Calculated properties

hybrid DFT (HSE06) run on Ta6Sn2As [P-62m] finished: calculated band gap Eg = 0.00 eV
HISS run on Hf6NiBi2 [No. 189] finished: calculated band gap Eg = 0.00 eV
rVV10 run on C4H9PO4S [No. 7], +1% axial strain in the [001] direction finished: hole effective mass (harmonic mean over directions) = 1.819 m₀, E_strained − E_unstrained = -0.041 meV/atom, uniaxial tensile stress (negative in compression) = 0.170 GPa
rSCAN run on Cs2N3I [No. 127], constrained to the Cs2N3Br lattice finished: calculated smallest valence-to-conduction band gap at the same k-point = 4.488 eV
DFT (PBEsol) run on Hf2CoAl3 [No. 194] finished: V/N = 15.8 A^3/atom
DFT (r2SCAN) run on Y4Co2InGa3 [No. 8], +3% axial strain along [010] at fixed cross-section finished: mean distance to the closest neighbouring atom = 2.681 Å, min. Co–1NN distance = 2.427 Å, maximum distance from Co to its first-shell neighbors = 3.166 Å
hybrid DFT (HSE06) run on TlSbF8 [No. 38] finished: calculated smallest valence-to-conduction band gap at the same k-point = 3.471 eV, median energy of optical excitations = 12.83 eV
DFT (PBEsol) run on MgCu2WN4 [No. 121], -1.5% axial strain in the [100] direction finished: V/N = 11.8 A^3/atom
PET-OMAD-S (machine-learned potential) run on orthorhombic BeSiN2 [Pna21], -0.75% biaxial strain in the (001) plane finished: V/N = 8.2 A^3/atom; vs experiment: unstrained BeSiN2 (Pna21): volume = 8.36 Å³/atom (diffraction)
DFT (r2SCAN) run on Zr4RuAu [P4/mmm] finished: enthalpy of formation = -0.47 eV atom⁻¹
TASK run on Ta4Ir5As5 [I-4] finished: calculated smallest valence-to-conduction band gap at the same k-point = 1.327 eV
DFT (r2SCAN) run on LaLu2NbO7 [No. 63] (remark: doubtful) finished: electron effective mass = 1.98 m₀
DFT (PBEsol) run on K2TaRuO6 [Fm-3m] (remark: not the ground state) finished: net magnetization = 0.13 μB per atom
DFT-LDA run on CSe2 [P42/mnm], at 4.5 GPa finished: V/N = 21.4 A^3/atom
PET-OMat-S (machine-learned potential) run on Ti10Si6C [No. 162] finished: V/N = 14.6 A^3/atom
DFT (r2SCAN) run on M'-type LuTaO4, (010) biaxial strain, ε = -1.5% finished: electron effective mass = 1.89 m₀
GLLB-SC run on HfZr2S5Te [No. 1], (001) biaxial strain, ε = +2% finished: hole effective mass (harmonic mean over directions) = 0.946 m₀
hybrid DFT (HSE06) run on CdS [R3m] finished: unit cell dimension a = 4.167 Å, lattice constant c = 30.52 Å, crystallographic density Dx = 4.705 g/cc, mean distance to the closest neighbouring atom = 2.548 Å, min. S–1NN distance = 2.547 Å, maximum distance from S to its first-shell neighbors = 2.553 Å; vs experiment: CdS (hexagonal, P63mc): density = 4.8 g/cm³
AM05 run on ordered Ta0.5Nb0.5N [No. 164] finished: V/N = 10.7 A^3/atom
DFT (PBEsol) run on Pb3SiO [Pm-3m] finished: enthalpy of formation = -0.07 eV atom⁻¹
hybrid DFT (HSE06) run on CrBO4 [I-4] finished: calculated band gap Eg = 2.42 eV
DFT (PBEsol) run on CuAl2-type FeGe2, +1.5% axial strain in the [001] direction finished: D(E) averaged from about 0.2 eV below to about 0.2 eV above EF = 0.538 states/eV per atom, spin polarization near the Fermi level = -28.20 %, maximum site-projected spin moment = 1.162 μB, E_strained − E_unstrained = 2.509 meV/atom, uniaxial tensile stress (negative in compression) = 3.782 GPa; vs experiment: unstrained FeGe2 (I4/mcm): ordered moment = 1.2 μB (for Fe)
BLYP run on PbHg3S4 [No. 215] finished: bulk modulus B0 = 37 GPa
optB88-vdW run on Nb3TaVN5 [Cm], +2% biaxial strain in the (001) plane (remark: doubtful: the average over energy may be far from the value at the Fermi level itself, and can even change the other way) finished: D(E) averaged from about 0.2 eV below to about 0.2 eV above EF = 0.133 states/eV per atom
SOGGA run on Ni5CuGa4 [P4/mmm], -0.8% biaxial strain in the (001) plane finished: V/N = 11.5 A^3/atom
HSE06+D3(BJ) run on Ti2SiSbTe2 [P-4m2] finished: calculated band gap Eg = 0.00 eV
PET-OMat-S (machine-learned potential) run on Ag2GeS3 [No. 9] finished: V/N = 22.8 A^3/atom; vs experiment: Ag2GeS3 (Cmc21): volume = 22.06 Å³/atom (diffraction)
r²SCAN+rVV10 run on PbClI [No. 62] finished: crystallographic density Dx = 6.779 g/cc, mean distance to the closest neighbouring atom = 3.092 Å, lattice parameter b = 4.616 Å, lattice constant c = 9.630 Å, ⟨d⟩ from the Pb site to its 5 NNs = 3.109 Å
DFT (PBEsol) run on CaCoGa6 [P4/mmm] finished: enthalpy of formation = -0.33 eV atom⁻¹
r²SCAN+SOC run on Au2CuSnTe4 [No. 121] finished: enthalpy of formation = -0.11 eV atom⁻¹
r²SCAN+rVV10 run on CrFeCo4Al2 [No. 166] finished: net magnetization = 1.01 μB per atom
hybrid DFT (HSE06) run on Ba2CaRuS6 [No. 87] (remark: doubtful: it includes the strain energy of another functional's geometry) finished: enthalpy of formation = -1.34 eV atom⁻¹